formula  symmetry  functional  remark  result  lab value
CeAu2In  Fm-3m  r²SCAN  -  imaginary part of the dielectric constant due to interband transitions at 3 eV 9.5; imaginary part of the dielectric constant due to interband transitions at 5 eV 7.0  -
NiZrSnSe3  Cmcm, no. 63  r2SCAN+rVV10  -  average Bader charge of Ni 0.06 e; average Bader charge of Zr 1.92 e; average Bader charge of Sn 0.80 e; average Bader charge of Se -0.93 e  -
Gd2ZnSb4  P-4m2  r2SCAN+rVV10  -  calculated E_g 0.0 eV  -
Li2CrHfS4  P2/m, no. 10  r²SCAN  -  3d-projected electron count per Cr site in the occupied bands 4.7; Cr 3d-band center vs. E_F (occupied states) -2.31 eV; 5d-projected electron count per Hf site in the occupied bands 2.6; 3p-projected electron count per S site in the occupied bands 4.9; S 3p-band center vs. E_F (occupied states) -4.17 eV  -
Y2PtIn  P4/mmm, no. 123  r²SCAN  -  R at λ = 450 nm 47 %; R at λ = 550 nm 49 %; R at λ = 633 nm 52 %; R at λ = 650 nm 52 %  -
Y2IrAg  Fm-3m, no. 225  r²SCAN  -  ε′(633 nm) -0.60; absorptive part ε_2 of the complex permittivity for 633 nm light 10  -
C18H28N4O2S2Si  P-1, no. 2  r2SCAN+rVV10  -  E_form -0.2 eV atom⁻¹  -
CaPd2Zn2  I4/mmm, no. 139  r²SCAN  -  ε′(633 nm) -9.9; absorptive part ε_2 of the complex permittivity for 633 nm light 11  -
BaSr2  Cmcm  r²SCAN  metallic, and in good metals electrons carry most of the heat  K/G 1.56; longitudinal elastic wave velocity (v_l) 2.63 km/s; shear wave velocity 1.55 km/s; mean sound speed 1.72 km/s; characteristic Debye temperature Θ 131 K; minimal lattice thermal conductivity (k_min) 0.21 W/(m K)  -
CuAgAu6  P4/mmm, no. 123  r²SCAN  -  C11 164 GPa; C12 135 GPa; C13 140 GPa; C33 167 GPa; C44 36.7 GPa; C66 27.2 GPa  -
La5Rh2Sb  I4/mcm, no. 140  r²SCAN  -  mass density 7.32 g cm⁻³  -
Co2Ir  P6/mmm, no. 191  r²SCAN  -  ε′(633 nm) -2.9; absorptive part ε_2 of the complex permittivity for 633 nm light 39  -
C5H12Br3Cu2N  P-1, no. 2  r2SCAN+rVV10  -  cell volume per atom 11 A^3/atom  volume 11.74 Å³/atom (173 K, diffraction)
TlYZnS3  Cmcm, no. 63  r2SCAN+SOC  -  spin splitting ΔE_VB 0.00 meV; valence-band spin-splitting coefficient α 0.00 eV Å; conduction-electron spin splitting 0.00 meV; conduction-band spin-splitting constant α 0.00 eV Å  -
SrZn2Al2  I4/mmm, no. 139  r²SCAN  -  unscreened free-carrier plasma energy ħω_p 6.02 eV; minimum unscreened plasma energy over polarizations 5.61 eV; lowest volume plasmon energy E_p 12.68 eV; percentage of solar radiation absorbed by an opaque slab 38 %; daylight transmittance of a 10 nm film 21 %; width of the hyperbolic region 0.00 eV  -
CuAlGeSe4  I-4  r²SCAN  -  3d-projected electron count per Cu site in the occupied bands 9.8; band center ε_3d − E_VBM of occupied Cu states -1.37 eV; 3p-projected electron count per Al site in the occupied bands 1.7; 4s-projected electron count per Ge site in the occupied bands 1.3; band center ε_4s − E_VBM of occupied Ge states -9.64 eV; 4p-projected electron count per Ge site in the occupied bands 2.2  -